| Crystal | Symmetry | System | Theory | Remark | Result | experimental value |
|---|---|---|---|---|---|---|
| PtTeO4 | I-4, No. 82 | - | GGA-PBEsol | - | incompressibility 36 GPa | - |
| BiTeF | P63mc | - | DFT-LDA | - | theoretical minimum direct energy gap 1.341 eV | - |
| Ag2SbAlSe4 | I-4, No. 82 | - | HSE | - | E_f -0.40 eV atom⁻¹ | - |
| Cu3Ga | Fm-3m, No. 225 | - | HSE | - | lowest zone-center optical phonon frequency (negative if imaginary) 146.9 cm⁻¹ | - |
| NiSi2P3 | Imm2, No. 44 | +2% axial strain in the [100] direction | r²SCAN | - | volume 17.3 Å3/atom | - |
| MgPtTe | F-43m, No. 216 | - | GGA-PBEsol | - | elastic stiffness c44 32.29 GPa; polarization-averaged intraband plasma energy 2.955 eV; mean ρ0 × λ over crystal directions 37.42 10⁻¹⁶ Ω m²; Hill-averaged Poisson ratio 0.360; vL (polycrystal) 3.919 km/s; S-wave velocity of the polycrystalline material 1.831 km/s | - |
| zirconium germanate | I41/a, No. 88 | +1.5% equibiaxial strain in (001), other strain components zero | HSE | without LO-TO splitting | highest-frequency Γ mode without LO–TO splitting 776 cm⁻¹ | unstrained ZrGeO4 (I41/a): highest zone-centre phonon = 802 cm⁻¹ (powder, Raman spectroscopy) |
| InAl2P3 | Imm2, No. 44 | - | DD-RSH-CAM | - | theoretical band-gap energy 2.28 eV | - |
| CaCuRuSi2 | I-4m2 | - | HSE | - | D(E) averaged from about 0.2 eV below to about 0.2 eV above EF 0.438 states/eV per atom | - |
| ordered K0.25Rb0.75SrBi | I4mm, No. 107 | - | MACE-MPA-0 (machine-learned potential) | - | GH 6.09 GPa; Hill Young's modulus EH 15.69 GPa; highest Γ-point phonon frequency of the simulation cell 126.8 cm⁻¹; ΔE_mix vs. P4/nmm RbSrBi and P4/nmm KSrBi 1.511 meV atom⁻¹; Hill-averaged Poisson ratio 0.288; vL (polycrystal) 2.152 km/s | - |
| VRh | Cmmm, No. 65 | -0.8% axial strain in the [001] direction | r²SCAN | - | longest V bond length in the first coordination shell 2.766 Å; average transverse strain 0.218 % | - |
| ZrTiPbO2 | Cmcm, No. 63 | - | HSE | - | theoretical band-gap energy 0.00 eV | - |